{"formula": "Ag2Te2Se", "sg": "C2/m", "case": "biaxially strained by -4.5% in the (001) plane", "xc": "LDA", "mean density of states in a window of roughly ±0.2 eV centred on EF [states/eV per atom]": 0.479}
{"formula": "Li3VO4", "sg": "I4/mmm", "case": "on the lattice of Li3NbO4", "xc": "GW (G0W0@r²SCAN)", "calculated Eg^dir [eV]": 1.419, "experiment": "unstrained Li3VO4 (Pmn21): optical gap 3.87 eV (single crystal, UV-visible transmission edge)"}
{"formula": "Ti2Nb4Mo8AlAg", "sg": "C2/m", "case": "-0.8% [100] uniaxial strain", "xc": "r2SCAN", "distance from aluminum to the furthest atom in its first coordination sphere [Å]": 2.779, "⟨ε⊥⟩ [%]": 0.268}
{"formula": "RbSeO4", "sg": "P-1", "xc": "MACE-MPA-0 (machine-learned potential)", "atomic volume [A^3/atom]": 19.8}
{"formula": "Sc8ZrN6", "sg": "R-3", "xc": "r2SCAN", "atomic volume [A^3/atom]": 14.2}
{"formula": "Ni3Sb", "sg": "I4/mmm", "xc": "HSE06", "min. optical phonon freq. at Γ (imag. as negative) [cm^-1]": 165.7}
{"formula": "VMoB3", "sg": "C2/m", "xc": "HSE06", "calculated band gap [eV]": 0.00}
{"formula": "Mg5BeNiSe8", "sg": "Immm", "xc": "TASK", "calculated Eg^dir [eV]": 0.629}
{"formula": "Na2MoF6", "sg": "P-31m", "case": "+1.5% biaxial strain in the (10-10) plane", "xc": "PBEsol", "net magnetic moment μ [μB/atom]": 0.22}
{"formula": "PbGe3SSe3", "sg": "Cm", "case": "-1.5% [010] uniaxial strain", "xc": "r²SCAN+rVV10", "calculated band gap [eV]": 0.41}
{"formula": "NaReO4", "sg": "I41/amd", "xc": "MACE-MPA-0 (machine-learned potential)", "atomic volume [A^3/atom]": 17.5}
{"formula": "W2Nb3Ni", "sg": "Pmmm", "case": "on the lattice of W2Mo3Ni", "xc": "r²SCAN+rVV10", "mean density of states in a window of roughly ±0.2 eV centred on EF [states/eV per atom]": 0.821}
{"formula": "YMnPtP2", "sg": "I-4m2", "xc": "MACE-MPA-0 (machine-learned potential)", "atomic volume [A^3/atom]": 15.4}
{"formula": "LaFe2Si", "sg": "P63/mmc", "xc": "HSE06", "remark": "doubtful: the cell isn't fully relaxed", "single-crystal elastic constant C13 [GPa]": 49.69, "single-crystal elastic constant C33 [GPa]": 61.05, "single-crystal elastic constant C44 [GPa]": 26.35, "largest single-site spin moment (m_max) [Bohr magnetons]": 2.901, "Poisson's ratio νH in the Hill approximation": 0.291, "isotropic aggregate VP [km s⁻¹]": 4.627}
{"formula": "Y5Ti3N8", "sg": "I4/mmm", "case": "C2/m chemical order, 58% hetero-pairs", "xc": "SevenNet-0 (machine-learned potential)", "min. optical phonon freq. at Γ (imag. as negative) [cm^-1]": -189.7}
{"formula": "BiAlPAs", "sg": "Pmm2", "xc": "MACE-MPA-0 (machine-learned potential)", "enthalpy of formation [eV per atom]": -0.08}
{"formula": "Fe2Pt3Ni2", "sg": "R3m", "xc": "EAM (force field)", "min. optical phonon freq. at Γ (imag. as negative) [cm^-1]": 35.24}
{"formula": "CaNi2Sb2", "sg": "P4/nmm", "xc": "WC", "remark": "doubtful: it includes the strain energy of another functional's geometry", "enthalpy of formation [eV per atom]": -0.54}
{"formula": "NbPt", "sg": "Pmma", "xc": "OFR2", "atomic volume [A^3/atom]": 16.0}
{"formula": "Ba4AsS3", "sg": "Pm-3m", "case": "biaxially strained by +3.6% in the (111) plane", "xc": "PET-MAD-S 1.6 (machine-learned potential)", "atomic volume [A^3/atom]": 35.5}
{"formula": "MnFeS2", "sg": "P-4m2", "xc": "rev-vdW-DF2+SOC", "calculated band gap [eV]": 0.00}
{"formula": "NbMo7", "sg": "P4/mmm", "case": "at 20 GPa", "xc": "WC", "mean density of states in a window of roughly ±0.2 eV centred on EF [states/eV per atom]": 0.525}
{"formula": "Mo3Co4Sn2", "sg": "P-3m1", "case": "shear strain of +2.25% between the [1-100] and [0001] directions", "xc": "r2SCAN", "calculated band gap [eV]": 0.00}
{"formula": "BaSe2Mo2O11", "sg": "Cmc21", "case": "biaxially strained by +1.5% in the (010) plane", "xc": "optB88-vdW", "atomic volume [A^3/atom]": 15.9}
{"formula": "CI4", "sg": "Fdd2", "xc": "PBEsol+D3", "effective mass of electrons [mₑ]": 0.55}
{"formula": "La4Ni3PtO10", "sg": "P-1", "case": "(001)-plane biaxial strain: -3%, cell clamped out of plane", "xc": "r2SCAN", "largest single-site spin moment (m_max) [Bohr magnetons]": 1.607, "strain energy Es [meV atom⁻¹]": 26.99, "mean in-plane normal stress in the tension-positive convention [GPa]": -12.12}
{"formula": "C4H4N8", "sg": "P21/c", "case": "at 1.5 GPa", "xc": "r²SCAN+D3(BJ)", "atomic volume [A^3/atom]": 9.3, "experiment": "C4H4N8 (P21/c) at ambient pressure: volume 10.18 Å³/atom (100 K, diffraction)"}
{"formula": "InGaS3", "sg": "Cmc21", "case": "biaxially strained by -2.4% in the (010) plane", "xc": "r²SCAN+D3(BJ)", "harmonic average of the effective mass of holes over crystal directions [mₑ]": 0.854, "strain energy Es [meV atom⁻¹]": 11.96, "mean in-plane normal stress in the tension-positive convention [GPa]": -3.634}
{"formula": "W3MoCu2Al10", "sg": "P4/mmm", "case": "(001)-plane biaxial strain: +1%, cell clamped out of plane", "xc": "r2SCAN", "calculated band gap [eV]": 0.00}
{"formula": "CrPt5", "sg": "Pm", "xc": "HSE06", "remark": "doubtful: this method may have relaxed the cell to another structure than the given one", "net magnetic moment μ [μB/atom]": 0.00}
{"formula": "Pt3CuNiAl3", "sg": "I4mm", "case": "biaxially strained by -2% in the (100) plane", "xc": "PBEsol", "mean density of states in a window of roughly ±0.4 eV centred on EF [states/eV per atom]": 0.444, "strain energy Es [meV atom⁻¹]": 9.525, "mean in-plane normal stress in the tension-positive convention [GPa]": -5.257}
{"formula": "Cu2MoSe4", "sg": "Ama2", "xc": "r²SCAN+rVV10", "crystallographic density Dx [g/cm³]": 6.460, "nearest-neighbor distance averaged over all atoms [Å]": 2.391, "unit-cell parameter a [Å]": 6.936, "lattice parameter b [Å]": 8.159, "unit cell dimension c [Å]": 9.793}